Simulation summary

revPBE+D3 gives post-perovskite CaPtO3 an elastic constant C33 of 310 GPa, an elastic constant C44 of 67.2 GPa and an elastic constant C66 of 88.4 GPa.
r2SCAN meta-GGA gives Al (Fm-3m) an elastic constant C33 of 144 GPa, an elastic constant C44 of 47.4 GPa and an elastic constant C66 of 47.4 GPa. Experiment gives it a C44 of 28 GPa (fcc, single crystal, 300 K, literature measurements).
AM05 gives pyrite FeS2 an elastic constant C33 of 460 GPa, an elastic constant C44 of 126 GPa and an elastic constant C66 of 126 GPa. In the lab, it shows a C44 of 109.4 GPa (pyrite, single crystal, 298 K).
r2SCAN+rVV10 predicts that CeVO4 (I41/amd, no. 141) has an elastic constant C33 of 290 GPa, an elastic constant C44 of 39.2 GPa and an elastic constant C66 of 6.7 GPa.
r2SCAN0 predicts that NaCl-type LiH has an elastic constant C33 of 86.3 GPa, an elastic constant C44 of 53.1 GPa and an elastic constant C66 of 53.1 GPa. In the lab, LiH (Fm-3m) shows a C44 of 42.4 GPa (single crystal, ultrasonic sound velocity).
HSE06 hybrid DFT predicts that Ti3GeC2 MAX phase has an elastic constant C33 of 367 GPa, an elastic constant C44 of 148 GPa and an elastic constant C66 of 146 GPa.
r2SCAN meta-GGA predicts that Cs2AgBiBr6 (Fm-3m) has an elastic constant C33 of 41.4 GPa, an elastic constant C44 of 8.0 GPa and an elastic constant C66 of 8.0 GPa. Experiment gives Cs2AgBiBr6 (Fm-3m) a C44 of 8.56 GPa (single crystal, inelastic X-ray scattering).
r2SCAN meta-GGA predicts that reedmergnerite (NaSi3BO8) has an elastic constant C33 of 122 GPa, an elastic constant C44 of 61.0 GPa and an elastic constant C66 of 40.1 GPa.
revPBE gives eitelite Na2Mg(CO3)2 an elastic constant C33 of 68.7 GPa, an elastic constant C44 of 13.2 GPa and an elastic constant C66 of 53.2 GPa.
BEEF-vdW gives cubic CsPbCl3 an elastic constant C33 of 47.7 GPa, an elastic constant C44 of 6.2 GPa and an elastic constant C66 of 6.2 GPa. Experimentally, it has a C44 of 5.04 GPa (by ultrasound).
RPBE gives zircon TbVO4 an elastic constant C33 of 276 GPa, an elastic constant C44 of 42.4 GPa and an elastic constant C66 of 18.1 GPa. As measured, it has a C66 of 13.1 GPa.
HSE06 hybrid DFT gives awaruite (FeNi3) an elastic constant C33 of 254 GPa, an elastic constant C44 of 143 GPa and an elastic constant C66 of 143 GPa. Experiment gives FeNi3 (Pm-3m) a C44 of 124 GPa (298 K).
r2SCAN+D4 predicts that CsCl-type LaAg (Pm-3m) has an elastic constant C33 of 73.9 GPa, an elastic constant C44 of 23.1 GPa and an elastic constant C66 of 23.1 GPa. In experiments on it, the C44 is 20.9 GPa (270 K, elastic constant measurement).
BLYP gives RbTiO(PO4) (Pna21, no. 33) an elastic constant C33 of 133 GPa, an elastic constant C44 of 47.6 GPa and an elastic constant C66 of 41.5 GPa.
LAK gives Ti3AlC2 MAX phase an elastic constant C33 of 325 GPa, an elastic constant C44 of 133 GPa and an elastic constant C66 of 151 GPa.
AM05 gives LiCrGe2O6 (P21/c) an elastic constant C33 of 155 GPa, an elastic constant C44 of 56.9 GPa and an elastic constant C66 of 62.6 GPa.
GGA-PBE predicts that alpha-BeH2 (Ibam) has an elastic constant C33 of 88.2 GPa, an elastic constant C44 of 31.2 GPa and an elastic constant C66 of 22.6 GPa.
optB88-vdW gives ZrSiS (P4/nmm, no. 129) an elastic constant C33 of 207 GPa, an elastic constant C44 of 85.0 GPa and an elastic constant C66 of 122 GPa.
DFT-LDA gives benitoite (BaTiSi3O9) an elastic constant C33 of 228 GPa, an elastic constant C44 of 58.6 GPa and an elastic constant C66 of 61.1 GPa.
GGA-PBE gives zincblende GaSb an elastic constant C33 of 72.4 GPa, an elastic constant C44 of 36.9 GPa and an elastic constant C66 of 36.9 GPa. Experiment gives it a C44 of 43.3 GPa (zincblende, single crystal).
revPBE+D3 predicts that YBCO (Ba2YCu3O7) has an elastic constant C33 of 156 GPa, an elastic constant C44 of 51.6 GPa and an elastic constant C66 of 85.7 GPa.
LAK predicts that alpha-La has an elastic constant C33 of 48.1 GPa, an elastic constant C44 of 11.6 GPa and an elastic constant C66 of 13.1 GPa.
MS2 predicts that Sr(NO3)2 (Pa-3, no. 205) has an elastic constant C33 of 45.8 GPa, an elastic constant C44 of 18.4 GPa and an elastic constant C66 of 18.4 GPa. As measured, it has a C44 of 15.84 GPa (298 K).
optB88-vdW predicts that CrOCl (Pmmn, no. 59) has an elastic constant C33 of 33.7 GPa, an elastic constant C44 of 14.3 GPa and an elastic constant C66 of 45.6 GPa.
rev-vdW-DF2 gives Ti2SnC MAX phase (P63/mmc) an elastic constant C33 of 270 GPa, an elastic constant C44 of 100 GPa and an elastic constant C66 of 92.2 GPa.
GGA-PBEsol predicts that α-Ti (P63/mmc, no. 194) has an elastic constant C33 of 198 GPa, an elastic constant C44 of 42.6 GPa and an elastic constant C66 of 47.8 GPa. In experiments on it, the C33 is 180.7 GPa (single crystal), the C44 is 46.5 GPa (single crystal) and the C66 is 35.2 GPa (single crystal).
vdW-DF-cx predicts that fluorite-type SrF2 has an elastic constant C33 of 122 GPa, an elastic constant C44 of 31.7 GPa and an elastic constant C66 of 31.7 GPa. Measurements on it find a C44 of 31.7 GPa (cubic, single crystal, 298 K).
vdW-DF-cx predicts that V (Im-3m, no. 229) has an elastic constant C33 of 284 GPa, an elastic constant C44 of 17.6 GPa and an elastic constant C66 of 17.6 GPa. Measurements on it find a C44 of 42.5 GPa (single crystal, 293 K, ultrasonic).
B3LYP gives α-Mn2SiO4 an elastic constant C33 of 244 GPa, an elastic constant C44 of 47.0 GPa and an elastic constant C66 of 30.2 GPa.
vdW-DF-cx gives rocksalt KBr an elastic constant C33 of 36.5 GPa, an elastic constant C44 of 4.7 GPa and an elastic constant C66 of 4.7 GPa. Experimentally, it has a C44 of 5 GPa (NaCl type, single crystal).
r2SCAN0 predicts that layered perovskite Sr2RuO4 (I4/mmm, no. 139) has an elastic constant C33 of 276 GPa, an elastic constant C44 of 66.1 GPa and an elastic constant C66 of 62.0 GPa. Experimentally, Sr2RuO4 (I4/mmm) has a C33 of 257.2 GPa (tetragonal layered perovskite, single crystal, 4 K, resonant ultrasound spectroscopy), a C44 of 69.5 GPa (tetragonal layered perovskite, single crystal, 4 K, resonant ultrasound spectroscopy) and a C66 of 61.2 GPa (300 K, resonant ultrasound spectroscopy).
rev-vdW-DF2 predicts that skutterudite CoP3 has an elastic constant C33 of 324 GPa, an elastic constant C44 of 113 GPa and an elastic constant C66 of 113 GPa.